* MoPtS3Se (Pm), free-standing 2D crystal, 2L: optB88-vdW net magnetic moment μ 0.00 μB per atom
* Cr2SbBr2I (Pmm2): HSE03 net magnetic moment μ 1.07 μB per atom
* MnRuAs (P-62m): PBE+rVV10L net magnetic moment μ 1.33 μB per atom [experimental value: saturation moment per atom 1.32 μB (powder, saturation magnetization)]
* ordered Hf0.5Ti0.5Si, (100)-oriented slab, thickness t ≈ 7 Å (ordered-cell indices), V substitution at the outermost Ti sites: DFT (PBE) net magnetic moment μ 0.18 μB per atom
* L10 NiFe: PW91 net magnetic moment μ 1.62 μB per atom [experimental value: Fe0.5Ni0.5 (alloy, Fm-3m): saturation moment per atom 1.65 μB (magnetisation)]
* L12 PtNi3 (Pm-3m), (111) surface, 10.6 Å film: PW91 net magnetic moment μ 0.66 μB per atom
* RuIrCo (P3m1), (11-20) surface, 3.9 Å film: DFT (LDA) net magnetic moment μ 0.38 μB per atom
* L12 Fe3Pd, (111) face, film 8.6 angstroms in thickness: DFT (r2SCAN) net magnetic moment μ 2.33 μB per atom
* CoFe (Pm-3m): DFT (r2SCAN) net magnetic moment μ 2.39 μB per atom [experimental value: saturation moment per atom 2.35 μB (CsCl type (B2), atomically ordered)]
* CdFe3O4 (Fmmm): DFT (PBE) (remark: not the ground state) net magnetic moment μ 1.16 μB per atom
* Fe4MnCo2Pt (P4/mmm): optB88-vdW net magnetic moment μ 2.08 μB per atom
* Ba2FeTaO6 (P4/mmm): WC (remark: not the ground state) net magnetic moment μ 0.43 μB per atom